Computed values

rMS-RPBEl run on beta-dichromium nitride, -1.6% [0001] uniaxial strain finished: volume = 9.5 Å^3/atom; vs expt.: unstrained Cr2N (P-31m): volume = 9.97 Å³/atom (diffraction)
GGA-PBEsol run on In2N5Y3 (Immm) finished: bulk modulus B_0 = 168 GPa
CHGNet 0.3.0 (machine-learned potential) run on BaMgO8SSe (R3) finished: volume = 14.0 Å^3/atom
PET-MAD-S 1.6+D3(BJ) (machine-learned potential) run on HI3 (P21/m) finished: formation energy = -0.20 eV per atom
MS-PBEl run on Nb3TaRu4 (P4/mmm) finished: average DOS within approximately ±0.2 eV of the Fermi level = 0.854 states/eV per atom
TASK run on S (Cmcm), at 3 GPa (remark: doubtful) finished: electron effective mass m* = 0.60 m_e
GGA-PBEsol run on CuNpOP (P4/nmm), +2.4% [001] uniaxial strain finished: length of lattice vector a = 3.692 Å, c-axis length = 8.251 Å, density = 10.26 g/cc, average nearest-neighbour interatomic distance = 2.310 Å, shortest O nearest-neighbour distance = 2.272 Å, longest center-to-vertex distance in the O coordination polyhedron = 2.272 Å; vs expt.: unstrained CuNpOP (P4/nmm): a = 3.773, c = 8.189 Å (100 K, diffraction)
rev-vdW-DF2 run on 2H-MoSSe (P63mc) finished: volume = 19.1 Å^3/atom
GGA-PBEsol run on cesium tin iodide (Cmcm) finished: volume = 43.0 Å^3/atom; vs expt.: CsSnI3 (Pnma): volume = 43.59 Å³/atom (300 K, diffraction)
GGA-PBEsol run on GeMnPt (P63/mmc) finished: net magnetic moment μ = 1.14 μ_B/atom; vs expt.: GeMnPt (P-62c): saturation moment per atom = 1.1 μB (powder, 1.8 K, SQUID magnetometry)
DFT-LDA run on As3Ga2K2 (P21/c), +0.75% [100] uniaxial strain finished: electron effective mass m* = 0.13 m_e
r²SCAN run on AuCoCu2In8 (I4/mmm) finished: density = 8.525 g/cc, average nearest-neighbour interatomic distance = 2.690 Å, average Co-site bond length (8 nearest neighbors) = 2.663 Å
r²SCAN run on tungsten diphosphide (I4/mcm) finished: average DOS within approximately ±0.2 eV of the Fermi level = 0.527 states/eV per atom
MACE-MPA-0+D3(BJ) (machine-learned potential) run on HfO8Sn3 (Cmmm), ε_biax = -1.5% in the (100) plane finished: volume = 12.1 Å^3/atom
SevenNet-l3i5+D3(BJ) (machine-learned potential) run on BaBiLiSSe2 (Cmcm) finished: bulk modulus B_0 = 46 GPa
vdW-DF-cx run on MgSn2Y3 (P4/mmm) finished: formation energy = -0.55 eV per atom
PET-OMat-S (machine-learned potential) run on CuI4Li3 (Amm2) finished: formation energy = -1.06 eV per atom
HSE06+D3 run on silicon diselenide (P-3m1), ε_biax = +2.25% in the (0001) plane finished: theoretical smallest direct gap = 1.867 eV, hole eff. mass (directional harmonic avg.) = 0.387 m_e, energy relative to the unstrained structure = 13.10 meV atom⁻¹, mean in-plane normal stress in the tension-positive convention = 4.166 GPa
HLE17 run on HfZr2Pt4Bi4 (I-42m), on the lattice of HfZr2Pt4Sb4 finished: theoretical smallest direct gap = 0.950 eV
PBEsol0 run on Cs2ThCl6 (Fm-3m) finished: theoretical electronic band gap = 7.17 eV
HSE03 run on Ga5Ir2 (C2/c) finished: theoretical electronic band gap = 0.00 eV
optB88-vdW run on Pd2Se3 (R-3m), under 2 GPa pressure finished: average DOS within approximately ±0.2 eV of the Fermi level = 0.533 states/eV per atom
PBEsol+DMFT run on Fe6C3N2 (R-3m) finished: maximum long-time d-shell magnetic moment in the paramagnetic phase = 0.551 Bohr magnetons, largest instantaneous d-shell magnetic moment = 1.925 Bohr magnetons, mass enhancement m*/m = 1.612
PET-OMat-S (machine-learned potential) run on AlKSeTe (P2221) finished: volume = 33.8 Å^3/atom
GGA-PBEsol run on Mg7S2Se2Te3 (R3m), ε_biax = -2.25% in the (11-20) plane finished: energy relative to the unstrained structure = 6.035 meV atom⁻¹, mean in-plane normal stress in the tension-positive convention = -1.480 GPa
GGA-PBEsol run on WIrCu4 (F-43m) finished: bulk modulus B_0 = 253 GPa
GGA-PBEsol run on Au6Mn5 (Immm), under 8 GPa pressure finished: volume = 15.2 Å^3/atom
MACE-MPA-0 (machine-learned potential) run on AgCuIn2Ni2 (P3m1) finished: volume = 15.6 Å^3/atom
HSE run on BaCd6Zn (P4/mmm), (110) plane strained biaxially by +2%, remaining dimensions unchanged finished: average DOS within approximately ±0.2 eV of the Fermi level = 0.446 states/eV per atom, energy relative to the unstrained structure = 5.948 meV atom⁻¹, mean in-plane normal stress in the tension-positive convention = 1.692 GPa
MACE-MPA-0 (machine-learned potential) run on B2O6PbSr (R-3) finished: Voigt–Reuss–Hill shear modulus = 39.67 GPa, aggregate Young's modulus Y (VRH) = 104.0 GPa, elastic stiffness coefficient c11 = 182.8 GPa, elastic stiffness coefficient c12 = 71.43 GPa, elastic stiffness coefficient c13 = 59.25 GPa, elastic stiffness coefficient c33 = 109.5 GPa
HSE06+D3 run on GaInS2 (P3m1), in the InGaSe2 lattice finished: average nearest-neighbour interatomic distance = 2.476 Å, average S-site bond length (3 nearest neighbors) = 2.476 Å
PET-OMat-S (machine-learned potential) run on MnCu4In3 (P3m1) finished: bulk modulus B_0 = 70 GPa